DFT results

Task: estimate the PBEsol result for tetragonal SnZrBa2O6 (P4/mmm, tetragonal) ((110) plane strained biaxially by +1.2%).
Answer: εs 34

Q: What does PBEsol give for rhombohedral Ba2PCl (R-3m, rhombohedral) (-1.6% uniaxial strain parallel to [11-20]) (remark: doubtful)?
A: The εs is 17.

Q: What does r²SCAN give for monoclinic ordered GeS0.5Se1.5 (C2, monoclinic) (-1.6% uniaxial strain parallel to [001])?
A: The εs is 9.

Task: estimate the r²SCAN result for trigonal Al3P2As (P3m1, trigonal).
Answer: εs 10

Task: estimate the PBE result for MgZnO2 (R-3m).
Answer: εs 18

Task: estimate the r²SCAN result for K2TiF6 (P-3m1).
Answer: εs 8

Q: What does PBE give for rhombohedral NaCsClI (R3m, rhombohedral)?
A: The εs is 8.

Q: What does PBE give for orthorhombic Al2InP3 (Pmm2, orthorhombic) ((010) plane strained biaxially by -2.4%) (remark: doubtful)?
A: The εs is 11.

Q: What does r²SCAN+D3(BJ)-ATM give for fluorite-type SrCl2 (Fm-3m, cubic) ((001) plane strained biaxially by +2%)?
A: The εs is 8.
When unstrained SrCl2 (Fm-3m) is measured, the static permittivity is 9.19 (298 K).

Task: estimate the LDA result for tetragonal AlBN2 (P-4m2, tetragonal) ((001) plane strained biaxially by -3.6%).
Answer: εs 9

Task: estimate the r²SCAN result for tetragonal MgNaAs (P4/nmm, tetragonal) (-1.5% [100] uniaxial strain, lateral dimensions fixed).
Answer: εs 15

Q: What does r²SCAN+D3(BJ) give for GaAlP2 (R3m) (-3% biaxial strain in the (0001) plane)?
A: The εs is 11.

Q: What does PBEsol give for γ-LiBO2 (-1.5% uniaxial strain parallel to [001]) (remark: doubtful: the pseudopotential, basis or grid may have caused an error)?
A: The εs is 8.

Task: estimate the PBEsol result for zinc blende ScN.
Answer: εs 13
As measured, ScN (Fm-3m) has a static permittivity of 29.5 (film, spectroscopic ellipsometry).

Q: What does PBE give for 3C-AlN (+1.6% biaxial (001) strain at constant perpendicular cell length)?
A: The εs is 9.
In the lab, AlN (F-43m) shows a static permittivity of 8.07 (film, from the ellipsometric dielectric function).

Q: What does PBE give for Sr2CP2Cl2 (C2/m)?
A: The εs is 11.

Q: What does PBEsol give for AlP (P63mc) (on the lattice of AlAs)?
A: The εs is 11.
When unstrained AlP (F-43m) is measured, the static permittivity is 9.8 (compilation).

Task: estimate the r²SCAN result for cubic Rb2SiF6.
Answer: εs 5

Q: What does PBE+D3(BJ) give for WMoTe4 (Cm) (remark: doubtful)?
A: The εs is 19.

Task: estimate the PBE result for LaCuOSe (P4/nmm) (+2% biaxial strain in the (001) plane).
Answer: εs 26

Task: estimate the PBE result for c-BN (external pressure of 3 GPa).
Answer: εs 7
In the lab, BN (zincblende, F-43m) at ambient pressure shows a static permittivity of 7.1.

Task: estimate the PBEsol result for rock salt RbCl (+3% biaxial (001) strain at constant perpendicular cell length).
Answer: εs 6
Experimentally, unstrained RbCl (Fm-3m) has a static permittivity of 5.1.

Q: What does PBE give for rutile-type SiO2 (-1.2% uniaxial strain parallel to [110])?
A: The εs is 11.
Experimentally, unstrained SiO2 (amorphous, vitreous silica) has a static permittivity of 3.8 (293 K).

Q: What does PBE give for CaF2 (P42/mnm)?
A: The εs is 7.
Experimentally, CaF2 (fluorite, Fm-3m) has a static permittivity of 6.76 (at 1 MHz).

Task: estimate the LDA result for 2H-WSe2 (P63/mmc, hexagonal) ((0001) plane strained biaxially by -1%).
Answer: εs 13
Experiment gives unstrained WSe2 (P63/mmc) a static permittivity of 9 (along c).

Task: estimate the PBE result for hexagonal ZnS (P63mc, hexagonal) (in the unit cell of ZnSe).
Answer: εs 13
Measurements on unstrained ZnS (F-43m) find a static permittivity of 8.9 (300 K, oscillator fit to infrared reflectivity).

Task: estimate the PBE result for tetragonal NaRbHI (P4mm, tetragonal) (+2% [001] uniaxial strain, lateral dimensions fixed).
Answer: εs 8

Task: estimate the PBEsol result for orthorhombic ordered Hf0.5Zr0.5O2 (Cmmm, orthorhombic) (+1.6% [001] uniaxial strain, lateral dimensions fixed).
Answer: εs 34
Experimentally, Hf0.5Zr0.5O2 (orthorhombic Pca2_1 (ferroelectric), Pca21) has a static permittivity of 32 (film, 10 nm, 300 K, capacitance-electric field measurement).

Q: What does PBEsol give for rhombohedral ZnNiLa2O6 (R-3, rhombohedral) (+3% [0001] uniaxial strain, lateral dimensions fixed) (remark: doubtful)?
A: The εs is 36.

Task: estimate the PBE result for Ca3PCl3 perovskite.
Answer: εs 11

Q: What does PBE give for Si (I-43m) (+3.6% uniaxial strain along [001])?
A: The εs is 12.
Experiment gives unstrained Si (diamond, Fd-3m) a static permittivity of 11.7.

Q: What does PBEsol give for cubic TiMg4SiO8 (F-43m, cubic)?
A: The εs is 9.